1. indium bismuthide (space group #194): DFT-LDA density of states within about 0.2 eV of the Fermi level 0.586 states/eV per atom, mean Fermi velocity 8.501 10⁵ m/s, energy relative to the P4/nmm structure 62.97 meV/atom
2. ZrTiSe4 (space group P2/m), +0.5% biaxial strain in the (100) plane: r2SCAN meta-GGA density of states within about 0.2 eV of the Fermi level 0.119 states/eV per atom
3. L12 Ni3Mn (space group #221): optB88-vdW density of states within about 0.2 eV of the Fermi level 1.080 states/eV per atom, spin polarisation near the Fermi level 6.73 %, shear modulus (Hill average) 92.77 GPa, Young's modulus (Hill average) 240.2 GPa, elastic constant C11 262.9 GPa, elastic constant C12 161.3 GPa
4. GeP2Te4 (space group I-4m2), at 4 GPa: DFT (PBEsol) (remark: doubtful) density of states within about 0.2 eV of the Fermi level 0.526 states/eV per atom
5. TiGa3 intermetallic (space group #221): DFT (PBEsol) density of states within about 0.2 eV of the Fermi level 0.549 states/eV per atom
6. copper bismuth sulfide (CuBiS2) (space group #160): DFT (PBE) density of states within about 0.2 eV of the Fermi level 0.433 states/eV per atom
7. ScTe2Sb3Se (space group #160), -3% biaxial strain in the (10-10) plane: DFT (PBE) (remark: doubtful) density of states within about 0.2 eV of the Fermi level 0.224 states/eV per atom
8. Cr2TaCN2 (space group #38): r2SCAN meta-GGA density of states within about 0.2 eV of the Fermi level 0.227 states/eV per atom, spin polarisation near the Fermi level 46.95 %, largest spin moment on one atom 0.641 μB
9. NiCu5 (space group C2/m), -1% biaxial strain in the (001) plane: DFT-LDA density of states within about 0.2 eV of the Fermi level 0.391 states/eV per atom, energy relative to the unstrained cell 2.811 meV/atom, mean in-plane stress, positive in tension -3.974 GPa
10. lanthanum manganese germanide (LaMn2Ge2) (space group #139), -4.5% biaxial strain in the (001) plane, other dimensions held: DFT (PBEsol) density of states within about 0.2 eV of the Fermi level 0.640 states/eV per atom, spin polarisation near the Fermi level -11.27 %, largest spin moment on one atom 2.000 μB; vs experiment: unstrained LaMn2Ge2 (ThCr2Si2-type tetragonal, I4/mmm): ordered moment = 3.13 μB (for Mn, 28 K, powder neutron diffraction)
11. hafnium titanium vanadium nitride (Hf2Ti2VN5) (space group #107): PW91 density of states within about 0.2 eV of the Fermi level 0.471 states/eV per atom
12. LiPt6Pd intermetallic (space group #123), -1% uniaxial strain along [001]: vdW-DF-cx density of states within about 0.2 eV of the Fermi level 1.065 states/eV per atom
13. HfTa3Si4 (space group Pmm2): r2SCAN meta-GGA density of states within about 0.2 eV of the Fermi level 0.404 states/eV per atom
14. L12 FePt3: DFT (PBE) (remark: not the ground state) density of states within about 0.2 eV of the Fermi level 1.123 states/eV per atom, mean Fermi velocity 3.035 10⁵ m/s, spin polarisation near the Fermi level -35.99 %, largest spin moment on one atom 3.246 μB; vs experiment: ordered moment = 3.3 μB (for Fe)
15. CdGeSb4P2 (space group #187), at 3 GPa: r2SCAN meta-GGA (remark: doubtful) density of states within about 0.2 eV of the Fermi level 0.361 states/eV per atom
16. AgCu2Al intermetallic (space group #160): SCAN density of states within about 0.2 eV of the Fermi level 0.261 states/eV per atom